CaNa$_2$OF$_2$ (P4/mmm, #123), Cd$_{\mathrm{Na}}$, 1-in-8 replacement | PBE | a: 4.698 Å | c lattice constant: 4.679 Å | ⟨d⟩ from the doped site to its 4 NNs: 2.377 Å | ΔV$_{atom}$/V$_{atom}$: 1.322 %
Ti3S5Se, neutral S vacancy (site 2 of 5) in a sheet, 27-atom cell, from the pure elements | RPBE (remark: doubtful: it includes the strain energy of another functional's geometry) | formation energy: 1.80 eV
Pd$_2$Si (P31m, #157), Pd$_{\mathrm{Si}}^{0}$ (site 2 of 2), 27 atoms per supercell | PBEsol | D(E) averaged from about 0.4 eV below to about 0.4 eV above E$_F$: 0.406 states/eV per atom
MoW$_2$Si$_6$ (C222, #21), Ga$_{\mathrm{Si}}$ (next to 3 Mo, 5 Si and 2 W), 1-in-24 replacement | PBEsol | a: 4.599 Å | unit-cell parameter b: 7.972 Å | c lattice constant: 6.577 Å | ⟨d⟩ from the doped site to its 10 NNs: 2.641 Å | ΔV$_{atom}$/V$_{atom}$: 0.502 %
ordered Mg$_{0.5}$Zn$_{0.5}$Se (P6$_3$mc, #186) | AM05 | computed max. energy gap near E$_F$: 1.595 eV | computed highest occupied to lowest unoccupied eigenvalue gap: 1.595 eV
V$_3$Nb$_2$TaN$_6$ (Amm2, #38) | PET-OMAD-S (machine-learned potential) | aggregate shear-wave velocity V$_S$: 4.532 km/s | Debye temperature derived from elastic moduli: 709.1 K
MgCaSi, slab model of the (010) surface, roughly 9 Å in thickness, outermost Mg sites occupied by Na | PBEsol | nearest-neighbor distance averaged over all atoms: 2.824 Å | z$_{max}$ − z$_{min}$ of the atomic positions: 8.506 Å | nearest-neighbour distance from a substitution site to the rest of the slab: 2.943 Å
GaLaO$_3$ (Imma, #74), Ti$_{\mathrm{La}}$, 1-in-6 replacement | PET-OMat-S (machine-learned potential) | substitution energy: 2.98 eV
rock-salt AlN | PBEsol | isotropic aggregate V$_P$: 11.76 km/s | aggregate shear-wave velocity V$_S$: 7.460 km/s | Debye temperature derived from elastic moduli: 1208 K [experiment: AlN (P63mc): longitudinal speed of sound = 10400 m/s, or 10.4 km/s (single crystal, thickness extensional mode), transverse speed of sound = 6.27 km/s (ceramic, density 3.23 g/cm3), Debye temperature = 1150 K (298 K)]
CsCdI2Br (P4/mmm) | PBEsol | computed bandgap energy: 0.00 eV
NiSi$_2$ (Fm$\bar{3}$m, #225), Zn$_{\mathrm{Ni}}$, doped with 6.25% zinc | RPBE (remark: doubtful) | D(E) averaged from about 0.4 eV below to about 0.4 eV above E$_F$: 0.348 states/eV per atom
SSeTe2W2 (No. 156), neutral V_{Te} defect (site 2 of 2), 24-atom cell | LDA | computed highest occupied to lowest unoccupied eigenvalue gap: 0.139 eV
Cu$_4$AgNi (Cm, #8), (010) face, 5.5-Å-thick slab | MACE-MPA-0 (machine-learned potential) | surface energy: 1.30 J/m²
Ta$_2$O$_5$ (C2/m, #12) | PBE | average distance between Ta and its 5 nearest neighbours: 1.943 Å
La$_2$Sb (I4/mmm, #139), (100) face, 7.0-Å-thick slab | PBE | workfunction: 2.79 eV
Ti$_3$O (P$\bar{3}$1c, #163), N$_{\mathrm{O}}$ (site 1 of 2), 1-in-12 replacement | r2SCAN+rVV10 | substitution energy: 1.75 eV
MoReSe4 (Cm) | MACE-MPA-0 (machine-learned potential) (remark: doubtful: it includes the strain energy of another functional's geometry) | ΔH$_f$: -0.43 eV per atom
Al$_5$Cu$_3$Ni$_2$ (P4/mmm, #123) | SevenNet-0 (machine-learned potential) (remark: doubtful: it relaxed to a cell whose proportions differ from the given one's by over 8%) | lowest zone-center optical phonon frequency (negative if imaginary): 34.09 cm^-1
ThCr2Si2-type Cu$_2$BaS$_2$ | PET-MAD-S 1.6 (machine-learned potential) | ΔH$_f$: -1.15 eV per atom
BeCdSeTe (P3m1, #156), (11$\bar{2}$0) face, 12.5-Å-thick slab | r2SCAN+rVV10 | computed direct band gap: 2.049 eV
B2 AlNi (Pm$\bar{3}$m, #221), (110) face, 10.1-Å-thick slab | PBEsol | workfunction: 4.86 eV [experiment: work function = 4.81 eV (CsCl structure (B2), (110) face, photoemission low-energy cutoff)]
KGaF4 (I-4m2), (100) surface, 3.7 Å film | PBEsol (remark: doubtful: the pseudopotential, basis or grid may have caused an error) | nearest-neighbor distance averaged over all atoms: 2.052 Å | minimum distance between any two atoms: 1.869 Å
Ga2SeS (P3m1), sheet, 3 layers | revPBE+D3 (remark: doubtful) | electron affinity (EA): 4.14 eV
ordered GaTe$_{0.5}$Se$_{0.5}$ (P3m1, #156) | PET-OMat-S+D3(BJ) (machine-learned potential) | volume per atom: 27.0 Å^3/atom